DFT results

Compound	Space group	Case	measured	Functional	Remark	Atomic volume [Å^3/atom]
orthorhombic CuZn4O5	Immm, No. 71	-	-	GGA-PBEsol	-	9.6
orthorhombic Sn4S3Te	Cmmm, No. 65	at p = 8 GPa	-	r²SCAN	-	23.5
Sn2HgC3N6	C2/m	-	-	r²SCAN	-	17.1
triclinic C8H6Br4	P-1, No. 2	-	volume = 14.70 Å³/atom (100 K, diffraction)	SevenNet-0+D3(BJ) (machine-learned potential)	-	14.3
monoclinic ScGaInAlN4	Pm, No. 6	-	-	GGA-PBEsol	-	12.8
tetragonal CrAu2	I4/mmm, No. 139	ε_[001] = +1.2%, uniaxial	-	GGA-PBEsol	-	16.2
orthorhombic MnFe4Pt3Co4	Pmmm, No. 47	-	-	HSE	doubtful: it relaxed to a cell whose proportions differ from the given one's by over 8%	13.5
rhombohedral SnCd4Se4Te	R3m, No. 160	-	-	r²SCAN	-	24.7
cubic Ba4AsS3	Pm-3m, No. 221	-	-	r²SCAN	-	34.1
cubic ErZrCo2	Fm-3m, No. 225	-	-	GGA-PBEsol	-	16.2
monoclinic Sr3MoO6	P21/c, No. 14	at p = 4 GPa	-	GGA-PBEsol	-	14.0
C18H8N4O2	C2/m	+1% uniaxial strain along [100]	unstrained C18H8N4O2 (C2/m): volume = 10.04 Å³/atom (296 K, diffraction)	r2SCAN+D3(BJ)	-	9.6